crystal & space group & case & functional & remark & result & lab value \\
\hline
CuPt-ordered In$_{0.5}$Ga$_{0.5}$Sb & R3m & -2.25% (0001) biaxial strain & DFT-PBEsol & - & atomic volume 30.6 Å³ per atom & - \\
Sc$_2$Ge$_2$Te$_5$ & P$\bar{3}$m1 & -0.5% (11$\bar{2}$0) biaxial strain & rev-vdW-DF2 & - & atomic volume 28.3 Å³ per atom & - \\
TiCo$_6$Al$_6$ & P6/mmm & - & SevenNet-l3i5 (machine-learned potential) & - & G$_{Hill}$ 70.92 GPa; VRH Young's modulus 186.1 GPa; C11 264.6 GPa; C12 130.8 GPa; C13 90.21 GPa; C33 330.8 GPa & - \\
SnC & P63mc & -0.8% uniaxial strain along [1-100] & DFT-PBEsol & - & calculated smallest direct gap 0.868 eV & - \\
WSSe & Pm & - & r²SCAN+D3(BJ)-ATM & - & lowest optical phonon frequency at Γ (imaginary shown as negative) 21.43 cm-1; relative permittivity ε$_r$ (electronic contribution, averaged over directions) 11.13; long-wavelength index of refraction (isotropic average) 3.336 & - \\
TaMoSe$_4$ & - & two-dimensional (2D) nanosheet & DFT (r2SCAN) & - & density of states N(E) averaged over approximately E$_F$ ± 0.2 eV 0.476 states/eV per atom & - \\
ordered CdS$_{0.1}$Se$_{0.9}$ & Cm & - & SevenNet-0 (machine-learned potential) & - & E$_{form}$ -0.63 eV atom⁻¹ & - \\
VReS3Se & P3m1 & on the lattice of SnReS3Se & hybrid DFT (HSE06) & - & calculated band gap 0.00 eV & - \\
Ta$_2$NbSi$_3$C$_6$ & P3m1 & - & PET-OMAD-S (machine-learned potential) & - & C44 50.41 GPa & - \\
IrCo$_3$Si$_4$ & R3 & applied [0001]–[1$\bar{1}$00] shear of +3% & hybrid DFT (HSE06) & doubtful: the step to a band edge, which was taken from another method's bands, may not hold here & calculated smallest direct gap 0.243 eV & - \\
zincblende BP & - & - & rev-vdW-DF2 & - & Poisson's ratio (Voigt–Reuss–Hill average) 0.128; theoretical Vickers hardness (H$_v$, empirical model) 24.54 GPa; longitudinal sound speed in the polycrystalline material 11.33 km/s; transverse acoustic velocity v$_T$ in polycrystalline form 7.399 km/s; Debye temperature (elastic) 1064 K & Poisson's ratio 0.19, microindentation hardness 37 GPa (sphalerite, low-temperature form), Debye temperature 985 K \\
BN & P$\bar{6}$m2 & -1.5% (0001) biaxial strain & GFN1-xTB (tight binding) & - & calculated smallest direct gap 4.092 eV & BN (hexagonal (layered), P63/mmc): smallest direct gap 6.42 eV (film, 300 K, photocurrent excitation spectroscopy) \\
CaCo$_2$O$_4$ & Fd$\bar{3}$m & - & TASK & - & calculated band gap 1.69 eV & - \\
LiLaPbP2 & Pmmm & - & PBE+D3(BJ) & doubtful: it includes the strain energy of another functional's geometry & E$_{form}$ -0.76 eV atom⁻¹ & - \\
TiLi$_2$ & P6$_3$/mmc & - & SevenNet-0 (machine-learned potential) & - & bulk modulus 69 GPa & - \\
wurtzite SiGe & P63mc & - & SevenNet-l3i5 (machine-learned potential) & - & E$_{form}$ 0.04 eV atom⁻¹ & - \\
Ba2ZrGeO6 & Amm2 & - & MACE-MPA-0 (machine-learned potential) & - & G$_{Hill}$ 62.87 GPa; VRH Young's modulus 157.7 GPa; Poisson's ratio (Voigt–Reuss–Hill average) 0.254; longitudinal sound speed in the polycrystalline material 5.585 km/s; transverse acoustic velocity v$_T$ in polycrystalline form 3.207 km/s; Debye temperature (elastic) 434.7 K & - \\
TaC & P$\bar{6}$2m & - & DFT-PBE & - & C33 531.2 GPa; C44 127.7 GPa & - \\
AuAgCd$_2$ & Fm$\bar{3}$m & - & PBEsol+D3(BJ) & - & calculated band gap 0.00 eV & - \\
Ge$_2$BiSb$_3$Te$_8$ & Cm & under an applied pressure of 4 GPa & DFT (r2SCAN) & - & atomic volume 28.4 Å³ per atom & - \\
bcc Mo & - & - & SCAN & - & electronic density of states at the Fermi level N(E$_F$) 0.534 states/eV per atom; Fermi velocity averaged over the Fermi surface 8.528 10⁵ m/s; G$_{Hill}$ 130.0 GPa; VRH Young's modulus 336.4 GPa; C11 496.0 GPa; C12 159.7 GPa & shear modulus 117 GPa (297 K), Young's modulus 320 GPa (fiber), C11 460 GPa (single crystal, 293 K, ultrasonic), C12 176 GPa (single crystal, 293 K, ultrasonic) \\
Zr$_2$NbGe$_6$ & C222 & - & DFT-PBE & - & density of states N(E) averaged over approximately E$_F$ ± 0.2 eV 0.316 states/eV per atom & - \\
TiVSi4 & Amm2 & -1.5% uniaxial strain along [001] & DFT-PBEsol & - & density of states N(E) averaged over approximately E$_F$ ± 0.2 eV 0.530 states/eV per atom & - \\
Hg3SSeTe & Imm2 & - & PET-OMat-S (machine-learned potential) & - & lowest optical phonon frequency at Γ (imaginary shown as negative) -48.84 cm-1 & - \\
MoGe & P213 & - & DFT-PBE & - & unit-cell parameter a 5.000 Å; D$_{calc}$ 8.955 g/cc; mean nearest-neighbour distance 2.508 Å; minimum first-shell distance around Ge 2.508 Å; distance from germanium to the furthest atom in its first coordination sphere 3.087 Å & - \\
HgTe & P3$_2$21 & +1.5% (0001) biaxial strain & PBE+D3 & - & atomic volume 30.9 Å³ per atom & unstrained HgTe (F-43m): volume 34.01 Å³/atom (diffraction) \\
V$_4$CN$_3$ & Pm$\bar{3}$m & under an applied pressure of 7.5 GPa & PET-OMat-S (machine-learned potential) & - & G$_{Hill}$ 154.1 GPa; VRH Young's modulus 401.6 GPa; C11 657.1 GPa; C12 180.5 GPa; C44 114.3 GPa; Poisson's ratio (Voigt–Reuss–Hill average) 0.303 & - \\
ordered Hf$_{0.5}$Ti$_{0.5}$Si & P2$_1$/m & - & DFT (LDA) & - & atomic volume 15.4 Å³ per atom & - \\
ScCu$_2$InS$_4$ & I$\bar{4}$ & +1.5% (100) biaxial strain & MACE-MPA-0 (machine-learned potential) & - & strain energy 1.293 meV atom⁻¹; average in-plane stress (tensile positive) 0.636 GPa & - \\
ScSe & P$\bar{3}$m1 & - & PBE+D3(BJ) & - & E$_{form}$ -1.52 eV atom⁻¹ & - \\
Co$_3$Cu$_3$Sn$_2$ & Amm2 & - & SevenNet-l3i5 (machine-learned potential) & - & lowest optical phonon frequency at Γ (imaginary shown as negative) 74.05 cm-1 & - \\
MoHf$_2$C$_3$ & P6$_3$mc & - & PET-OMat-S (machine-learned potential) & - & bulk modulus 166 GPa & - \\